DFT results

- Al₂Ru in No. 139: MACE-MPA-0 (machine-learned potential) V/N 13.8 Å3/atom
- RhScBaO₆ in No. 163, -2% biaxial strain in the (0001) plane: HSE06 calculated energy band gap 0.00 eV
- C₄₀H₂₄S₂ in No. 2: HSE06+D3(BJ) calculated minimum direct band gap 1.257 eV [experiment: C40H24S2 (P-1): optical gap 1.81 eV (film, UV-vis absorption onset)]
- W2Fe3Si in P63/mmc, spins up-up-down: rMS-RPBEl (remark: doubtful) total energy with respect to the ferromagnetically initialised state 140.4 meV per Fe atom
- NiGaSe2 in P-4m2, at 3 GPa: r²SCAN lattice parameter a 3.777 Å, c-axis length 5.629 Å, crystal density 5.920 g cm⁻³, average distance from each atom to its closest neighbor 2.324 Å, minimum first-shell coordination distance d_min of Ga 2.423 Å, longest Ga–X distance (X = first-shell neighbor) 2.423 Å
- Ag2CdCl4 in C2/m: GGA-PBEsol E_f -0.72 eV/atom
- InAg₄Y in No. 65: GGA-PBEsol density of states within about 0.2 eV of the Fermi energy 0.459 states/eV per atom
- Xe in P63/mmc: HSE06+D3 lattice parameter a 4.674 Å, c-axis length 7.634 Å, crystal density 3.019 g cm⁻³, average distance from each atom to its closest neighbor 4.674 Å, min. NN distance for Xe 4.674 Å [experiment: Xe (P63/mmc): a = 4.34 Å (film, 26 K); Xe (fcc, Fm-3m): density 3.78 g/cm³]
- NbTaCN in No. 166: PET-OMat-S (machine-learned potential) lowest zone-center optical phonon frequency (negative if imaginary) 71.37 1/cm
- Zn2HgTe3 in P1, +2.4% uniaxial strain along [001], other dimensions held: GGA-PBEsol E_strain 3.866 meV atom⁻¹, uniaxial stress (tension positive) 1.884 GPa
- MnFe4Pt3 in Pm, +2% biaxial strain in the (001) plane: r²SCAN density of states within about 0.4 eV of the Fermi energy 0.687 states/eV per atom, spin polarization around the Fermi energy 0.65 %
- GaNiCo₂ in No. 123: GGA-PBEsol (remark: doubtful: the cell is unstable against strain in DFT) elastic tensor component C44 120.3 GPa, ν_VRH 0.355
- HfHgO₃ in No. 148, at 6 GPa: GGA-PBEsol V/N 12.9 Å3/atom
- GaRuCaBaO₆ in No. 216: r²SCAN (remark: not the ground state) total magnetic moment per atom 0.30 μB/atom
- chalcopyrite CuBSe₂ in No. 122, at 3 GPa: SCAN hole effective mass mh* harmonically averaged over directions 0.401 m₀
- ZrNbN₂ in No. 12: r²SCAN crystal density 7.737 g cm⁻³, average distance from each atom to its closest neighbor 2.225 Å, lattice parameter a 13.88 Å, lattice constant b 3.171 Å, c-axis length 6.367 Å, β (conventional cell) 102.9 deg
- PbCd₃S₃Se in No. 123, on the lattice of Cd3HgS3Se: r²SCAN (remark: doubtful) imaginary part of the refractive index at 589 nm 0.546
- Co2Pt2PdNi in P4mm: PBEsol+DMFT max. long-lived d moment (PM state) 1.578 Bohr magnetons, largest instantaneous d-shell magnetic moment 1.891 Bohr magnetons, m*/m_band 3.269
- TlOsBr₆ in No. 166, +0.75% uniaxial strain along [11-20]: HSE06 total magnetic moment per atom 0.00 μB/atom
- CI3F3Ge in C2/m: r2SCAN+D3(BJ) hole effective mass mh* harmonically averaged over directions 2.390 m₀
- Nb2MoRu in P4/mmm: r²SCAN V/N 16.3 Å3/atom
- CdMoN2 in P63mc, on the lattice of ZnMoN2: r²SCAN average distance from each atom to its closest neighbor 1.997 Å, mean bond length between the Cd site and its 4 nearest neighbours 2.150 Å
- Ni₂Co₄Fe in No. 160: MEAM (force field) (remark: doubtful: the cell isn't fully relaxed) lowest zone-center optical phonon frequency (negative if imaginary) 67.03 1/cm
- Cu₂CdCo₆Si₃ in No. 65: r²SCAN V/N 11.2 Å3/atom